{"formula": "Mo3Te8Zr", "sg": "No. 6", "xc": "r²SCAN", "remark": "doubtful: it includes the strain energy of another functional's geometry", "E_form [eV/atom]": -0.37}
{"formula": "Pb2SSe", "sg": "No. 166", "xc": "PBE", "E_form [eV/atom]": -0.56}
{"formula": "Hf2MoS5Se3W", "sg": "No. 6", "xc": "r²SCAN+D3(BJ)", "E_form [eV/atom]": -1.09}
{"formula": "Fe4Co3Pd", "sg": "P4/mmm", "xc": "PET-OMat-S (machine-learned potential)", "E_form [eV/atom]": 0.00}
{"formula": "SnHf2SiO8", "sg": "P2", "xc": "MS2", "E_form [eV/atom]": -2.96}
{"formula": "CdO4SnZn2", "sg": "No. 44", "xc": "PBE+D3(BJ)", "E_form [eV/atom]": -1.02}
{"formula": "AlAsGaN", "sg": "No. 8", "case": "Cm order with 58% unlike pairs", "xc": "PET-OMat-S (machine-learned potential)", "E_form [eV/atom]": -0.47}
{"formula": "Cd4MgS4Se", "sg": "No. 119", "xc": "PBE+D3+SOC", "remark": "doubtful: it includes the strain energy of another functional's geometry", "E_form [eV/atom]": -0.85}
{"formula": "C2NbSi", "sg": "No. 156", "xc": "PBEsol", "E_form [eV/atom]": 0.00}
{"formula": "NaCrTe2", "sg": "R-3m", "xc": "r²SCAN", "remark": "doubtful: it includes the strain energy of another functional's geometry", "E_form [eV/atom]": -0.75}
{"formula": "GaB5N5Sb", "sg": "P3m1", "xc": "LDA", "remark": "doubtful: it includes the strain energy of another functional's geometry", "E_form [eV/atom]": -0.30}
{"formula": "Li2SiO3", "sg": "Cmc21", "xc": "r²SCAN", "E_form [eV/atom]": -2.78, "observed": "formation enthalpy = -1649.5 kJ/mol (orthorhombic, 298.15 K)"}
{"formula": "HfSiO4", "sg": "Pc", "xc": "PBE", "E_form [eV/atom]": -3.02, "observed": "HfSiO4 (I41/amd): formation enthalpy = -2050 kJ/mol (powder, 298 K, drop solution calorimetry)"}
{"formula": "NbSe8W3", "sg": "No. 25", "xc": "LAK", "remark": "doubtful: it includes the strain energy of another functional's geometry", "E_form [eV/atom]": -0.57}
{"formula": "Ag4BaN2", "sg": "No. 141", "xc": "PET-MAD-S 1.6 (machine-learned potential)", "E_form [eV/atom]": 0.27}
{"formula": "CdPb3Te4", "sg": "No. 74", "xc": "r²SCAN", "E_form [eV/atom]": -0.46}
{"formula": "Ba2CuWO6", "sg": "I4/mmm", "xc": "RPBE", "remark": "doubtful: it includes the strain energy of another functional's geometry", "E_form [eV/atom]": -2.23}
{"formula": "Al7As2P4Sb", "sg": "No. 8", "xc": "PBEsol", "E_form [eV/atom]": -0.44}
{"formula": "B1 TeZn", "xc": "revPBE", "E_form [eV/atom]": -0.17, "observed": "TeZn (F-43m): formation enthalpy = -28.1 kcal/mol, or -0.609 eV/atom (298 K)"}
{"formula": "LaMg4NaP4", "sg": "No. 10", "xc": "PBEsol", "E_form [eV/atom]": -0.85}
{"formula": "CMoTe", "sg": "No. 36", "xc": "r²SCAN", "remark": "doubtful: it includes the strain energy of another functional's geometry", "E_form [eV/atom]": 0.50}
{"formula": "BaO6PbZr2", "sg": "No. 65", "xc": "LDA", "E_form [eV/atom]": -3.22}
{"formula": "NbSSe", "sg": "No. 164", "xc": "rev-vdW-DF2", "E_form [eV/atom]": -1.05}
{"formula": "GaIn3Sb4", "sg": "No. 8", "xc": "vdW-DF-cx", "remark": "doubtful: it includes the strain energy of another functional's geometry", "E_form [eV/atom]": -0.06}